DFT results

At the r²SCAN+SOC level, orthorhombic K$_4$IBrCl$_2$F$_4$ (Amm2) (-3% biaxial strain in the (001) plane) shows a calculated band gap of 2.06 eV.
According to r2SCAN, triclinic InBi$_3$Ta$_4$O$_{16}$ (P1) has a mean distance from In to its 7 nearest neighbours of 2.355 Å.
At the PBEsol level, fergusonite LuNbO4 (C2/c) (+0.8% uniaxial strain along [100]) shows a lowest optical phonon at the zone centre (negative if imaginary) of 109.9 cm⁻¹, a mean electronic relative permittivity of 5.065 and a long-wavelength refractive index (mean over directions) of 2.251.
At the r2SCAN level, Al6P3AsSb2 (P3m1) shows a formation energy of -0.48 eV/atom.
At the PBEsol level, tetragonal copper nitroprusside (FeCuC$_5$N$_6$O) (-1.2% biaxial strain in the (001) plane) (remark: without LO-TO splitting) shows a highest zone-center phonon frequency of 2258 cm-1.
According to PBEsol, orthorhombic ZnGeN2 (Pna21) has a volume of 11.3 Å³/atom. Experiment gives ZnGeN2 (Pna21) a volume of 11.40 Å³/atom (diffraction).
At the LDA level, orthorhombic Co$_2$C (Pnnm) shows a calculated band gap of 0.00 eV.
According to r2SCAN, monoclinic Mg$_2$Ta$_2$O$_7$ (C2/m) has a volume of 13.5 Å³/atom.
According to r2SCAN, trigonal ordered Mg$_{0.25}$Hg$_{0.125}$Zn$_{0.625}$Se (P3m1) (-1.5% uniaxial strain along [11-20]) (remark: without LO-TO splitting) has a highest zone-center phonon frequency of 340 cm-1.
At the PBEsol level, Au2Sc2SeS3 (Cm) shows a bulk modulus of 25 GPa.
At the GAM level, cubic PtGeS (P2$_1$3) shows a volume of 18.3 Å³/atom.
At the PET-OMat-S (machine-learned potential) level, rhombohedral BaPt (R$\bar{3}$m) shows a volume of 38.9 Å³/atom. Measurements on BaPt (P63/mmc) find a volume of 30.01 Å³/atom (293 K, diffraction).